At the HSE06 hybrid DFT level, monoclinic Sr5N2Se2 (space group #12) (at p = 8 GPa) shows a lattice constant a of 13.26 Å, a lattice constant b of 5.034 Å, a lattice constant c of 7.412 Å, a density of 4.985 g/cm³, a mean distance to the nearest neighbour of 2.553 Å and a shortest distance from N to its first shell of neighbours of 2.366 Å.

According to r2SCAN meta-GGA, rhombohedral Ca-Pb compound CaPb2 (space group #166) has a lattice constant a of 4.669 Å, a lattice constant c of 16.20 Å, a density of 7.403 g/cm³ and a mean distance to the nearest neighbour of 3.161 Å.

According to r2SCAN meta-GGA, cubic Ti-Ir-Bi compound Ti6IrBi (space group #200) (at p = 3 GPa) has a lattice constant a of 5.100 Å, a density of 8.616 g/cm³, a mean distance to the nearest neighbour of 2.505 Å, a shortest distance from Ir to its first shell of neighbours of 2.816 Å, a longest distance from Ir to its first shell of neighbours of 2.816 Å and a change in volume of -1.988 %.

At the r2SCAN meta-GGA level, PbSi5 (space group Fmm2) (at 0.5 GPa) shows a lattice constant a of 3.971 Å, a lattice constant b of 9.597 Å, a lattice constant c of 30.17 Å, a density of 4.016 g/cm³, a mean distance to the nearest neighbour of 2.401 Å and a shortest distance from Pb to its first shell of neighbours of 2.600 Å.

According to HSE06 hybrid DFT, orthorhombic CsO2Cl (space group #63) ((100) plane strained biaxially by +3%) has a lattice constant a of 6.442 Å, a lattice constant b of 7.116 Å, a lattice constant c of 8.737 Å, a density of 3.323 g/cm³, a mean distance to the nearest neighbour of 1.961 Å and a shortest distance from Cs to its first shell of neighbours of 3.186 Å.

According to DFT (PBEsol), tetragonal gadolinium copper oxide Gd2CuO4 (space group #139) has a lattice constant a of 3.858 Å, a lattice constant c of 11.78 Å, a density of 8.370 g/cm³, a mean distance to the nearest neighbour of 2.118 Å, a shortest distance from O to its first shell of neighbours of 1.929 Å and a longest distance from O to its first shell of neighbours of 2.260 Å. Experimentally, it has a = 3.89, c = 11.85 Å (tetragonal).

At the DFT (PBEsol) level, tetragonal Fe-Pt-Co-Ni compound Fe4Pt6CoNi (space group #123) (at p = 8 GPa) shows a lattice constant a of 2.653 Å, a lattice constant c of 43.77 Å, a density of 16.30 g/cm³, a mean distance to the nearest neighbour of 2.610 Å, a shortest distance from Ni to its first shell of neighbours of 2.599 Å and a longest distance from Ni to its first shell of neighbours of 2.653 Å.

At the r2SCAN meta-GGA level, TaAs2 (space group C2/m) (+3% uniaxial strain along [010]) shows a lattice constant a of 9.339 Å, a lattice constant b of 3.525 Å, a lattice constant c of 7.766 Å, a density of 9.942 g/cm³, a mean distance to the nearest neighbour of 2.611 Å and a shortest distance from Ta to its first shell of neighbours of 2.672 Å. Experimentally, TaAs2 (monoclinic OsGe2-type, C2/m) has a = 9.337, b = 3.385, c = 7.771 Å (C2/m setting, powder XRD, on the paper's own axes). Experimentally, unstrained TaAs2 (NbAs2 type, C2/m) has a density of 10.34 g/cm³ (X-ray density, X-ray diffraction).

At the r2SCAN meta-GGA level, orthorhombic Ta-Au compound Ta3Au (space group #65) (at p = 8 GPa) shows a lattice constant a of 3.450 Å, a lattice constant b of 4.374 Å, a lattice constant c of 9.042 Å, a density of 18.01 g/cm³, a mean distance to the nearest neighbour of 2.785 Å and a mean distance from the Au site to its 14 nearest neighbours of 2.994 Å.

According to r2SCAN meta-GGA, monoclinic Ga2AlBN4 (space group #6) has a lattice constant a of 4.879 Å, a lattice constant b of 3.025 Å, a lattice constant c of 5.265 Å, a density of 4.985 g/cm³, a mean distance to the nearest neighbour of 1.744 Å and a β of the conventional cell of 90.64 °.

According to r2SCAN meta-GGA, rhombohedral Ir-Cu compound IrCu6 (space group #166) (-1% [0001] uniaxial strain) has a lattice constant a of 4.089 Å, a lattice constant c of 17.34 Å, a density of 11.38 g/cm³, a mean distance to the nearest neighbour of 2.420 Å, a shortest distance from Ir to its first shell of neighbours of 2.498 Å and a longest distance from Ir to its first shell of neighbours of 2.856 Å.

At the r2SCAN meta-GGA level, monoclinic scandium niobium oxide ScNb2O6 (space group #4) shows a lattice constant a of 5.723 Å, a lattice constant b of 4.763 Å, a lattice constant c of 7.888 Å, a density of 5.061 g/cm³, a mean distance to the nearest neighbour of 1.988 Å and a β of the conventional cell of 94.31 °.

According to r2SCAN meta-GGA, monoclinic HfZrTiNi4As3P (space group #6) ((001) plane strained biaxially by +2%) has a lattice constant a of 6.392 Å, a lattice constant b of 3.783 Å, a lattice constant c of 7.028 Å, a density of 7.898 g/cm³, a mean distance to the nearest neighbour of 2.421 Å and a shortest distance from As to its first shell of neighbours of 2.365 Å.

At the r2SCAN+D3(BJ) level, trigonal ordered Hf0.5Ti0.5SSe (space group #164) ((0001) plane strained biaxially by +1%) shows a lattice constant a of 3.620 Å, a lattice constant c of 11.79 Å, a density of 5.566 g/cm³, a mean distance to the nearest neighbour of 2.553 Å, a shortest distance from Hf to its first shell of neighbours of 2.636 Å and a longest distance from Hf to its first shell of neighbours of 2.636 Å.

At the DFT (PBEsol) level, tetragonal ordered MgSn0.5Si0.5N2 (space group #82) (+2% [001] uniaxial strain) shows a lattice constant a of 4.674 Å, a lattice constant c of 8.974 Å, a density of 4.259 g/cm³, a mean distance to the nearest neighbour of 1.887 Å, a shortest distance from Mg to its first shell of neighbours of 2.076 Å and a longest distance from Mg to its first shell of neighbours of 2.112 Å.

According to r2SCAN+rVV10, monoclinic C5H8F4N2O (space group #15) has a lattice constant a of 10.02 Å, a lattice constant b of 10.47 Å, a lattice constant c of 6.723 Å, a density of 1.848 g/cm³, a mean distance to the nearest neighbour of 1.229 Å and a β of the conventional cell of 106.3 °. As measured, it has a = 10.33, b = 10.607, c = 6.864 Å (93 K, on the paper's own axes).

At the HSE06 hybrid DFT level, trigonal RbCdSbCl6 (space group #149) ((0001) plane strained biaxially by -1.2%) shows a lattice constant a of 6.851 Å, a lattice constant c of 7.394 Å, a density of 2.941 g/cm³, a mean distance to the nearest neighbour of 2.724 Å, a shortest distance from Cl to its first shell of neighbours of 2.646 Å and a longest distance from Cl to its first shell of neighbours of 2.656 Å.

According to r2SCAN meta-GGA, trigonal barium iridium rhodium oxide BaIrRhO6 (space group #149) has a lattice constant a of 5.290 Å, a lattice constant c of 5.555 Å, a density of 6.519 g/cm³ and a mean distance to the nearest neighbour of 2.028 Å.

At the DFT (PBEsol) level, monoclinic Au2CdSiS3Te (space group #8) shows a lattice constant a of 8.275 Å, a lattice constant b of 8.114 Å, a lattice constant c of 6.796 Å, a density of 6.910 g/cm³, a mean distance to the nearest neighbour of 2.319 Å and a β of the conventional cell of 127.0 °.

At the r2SCAN meta-GGA level, rhombohedral Cu-In-Sn compound Cu8In3Sn (space group #160) shows a lattice constant a of 5.015 Å, a lattice constant c of 24.37 Å, a density of 9.115 g/cm³ and a mean distance to the nearest neighbour of 2.632 Å.

According to r2SCAN meta-GGA, HfVMo2N4 (space group P3m1) (+0.5% biaxial strain in the (0001) plane) has a lattice constant a of 2.900 Å, a lattice constant c of 11.18 Å, a density of 9.734 g/cm³, a mean distance to the nearest neighbour of 2.156 Å, a shortest distance from N to its first shell of neighbours of 2.084 Å and a longest distance from N to its first shell of neighbours of 2.254 Å.

At the DFT (PBEsol) level, rhombohedral ordered Mg0.25Cd0.75Se0.25Te0.75 (space group #160) shows a lattice constant a of 4.504 Å, a lattice constant c of 44.02 Å, a density of 5.303 g/cm³ and a mean distance to the nearest neighbour of 2.738 Å.

At the r2SCAN+D3(BJ) level, monoclinic NbPtS2Se2 (space group #6) (at p = 2 GPa) shows a lattice constant a of 5.703 Å, a lattice constant b of 3.494 Å, a lattice constant c of 5.894 Å, a density of 7.213 g/cm³, a mean distance to the nearest neighbour of 2.451 Å and a shortest distance from Pt to its first shell of neighbours of 2.400 Å.

According to DFT (PBEsol), cubic K2SnCl6 (space group Fm-3m) has a lattice constant a of 9.920 Å, a density of 2.787 g/cm³, a mean distance to the nearest neighbour of 2.675 Å, a shortest distance from Sn to its first shell of neighbours of 2.438 Å and a longest distance from Sn to its first shell of neighbours of 2.438 Å. When it is measured, a = 9.96 Å (K2PtCl6 type) and the density is 2.71 g/cm³ (cubic).

According to r2SCAN meta-GGA, tetragonal Zr-Rh-Co compound Zr4RhCo (space group #97) has a lattice constant a of 6.408 Å, a lattice constant c of 5.605 Å, a density of 7.601 g/cm³ and a mean distance to the nearest neighbour of 2.758 Å.

According to r2SCAN meta-GGA, rhombohedral nickel selenide Ni2Se3 (space group #148) ((0001) plane strained biaxially by -0.5%) has a lattice constant a of 6.169 Å, a lattice constant c of 15.72 Å, a density of 6.811 g/cm³, a mean distance to the nearest neighbour of 2.402 Å, a shortest distance from Se to its first shell of neighbours of 2.395 Å and a longest distance from Se to its first shell of neighbours of 2.456 Å.

According to r2SCAN meta-GGA, tetragonal titanium tantalum antimonide Ti5TaSb2 (space group #115) (+1% [001] uniaxial strain) has a lattice constant a of 5.189 Å, a lattice constant c of 5.299 Å, a density of 7.724 g/cm³, a mean distance to the nearest neighbour of 2.667 Å, a shortest distance from Ti to its first shell of neighbours of 2.565 Å and a longest distance from Ti to its first shell of neighbours of 3.333 Å.

At the HSE06 hybrid DFT level, trigonal ordered Na0.5Li0.5ScS2 (space group #156) (at p = 8 GPa) shows a lattice constant a of 3.589 Å, a lattice constant c of 24.70 Å, a density of 2.990 g/cm³, a mean distance to the nearest neighbour of 2.550 Å, a shortest distance from Sc to its first shell of neighbours of 2.522 Å and a longest distance from Sc to its first shell of neighbours of 2.535 Å.

At the r2SCAN+D3(BJ) level, tetragonal vanadium selenide V2Se (space group #129) (+2.4% [001] uniaxial strain) shows a lattice constant a of 3.126 Å, a lattice constant c of 9.715 Å, a density of 6.328 g/cm³, a mean distance to the nearest neighbour of 2.539 Å, a shortest distance from Se to its first shell of neighbours of 2.507 Å and a longest distance from Se to its first shell of neighbours of 2.634 Å.

At the DFT (PBEsol) level, cubic U-Ni-In compound UNi4In (space group #216) shows a lattice constant a of 6.920 Å, a density of 11.78 g/cm³ and a mean distance to the nearest neighbour of 2.578 Å. When it is measured, a = 6.89 Å (UNi5 type).

At the r2SCAN meta-GGA level, tetragonal Ti-Ir compound Ti8Ir (space group #139) shows a lattice constant a of 9.843 Å, a lattice constant c of 3.061 Å, a density of 6.441 g/cm³, a mean distance to the nearest neighbour of 2.726 Å, a shortest distance from Ti to its first shell of neighbours of 2.701 Å and a longest distance from Ti to its first shell of neighbours of 3.348 Å.

At the r2SCAN meta-GGA level, orthorhombic ordered Hf0.2Ti0.8N (space group #71) (+1% [010] uniaxial strain) shows a lattice constant a of 3.040 Å, a lattice constant b of 4.351 Å, a lattice constant c of 15.20 Å, a density of 7.270 g/cm³, a mean distance to the nearest neighbour of 2.129 Å and a shortest distance from Ti to its first shell of neighbours of 2.108 Å.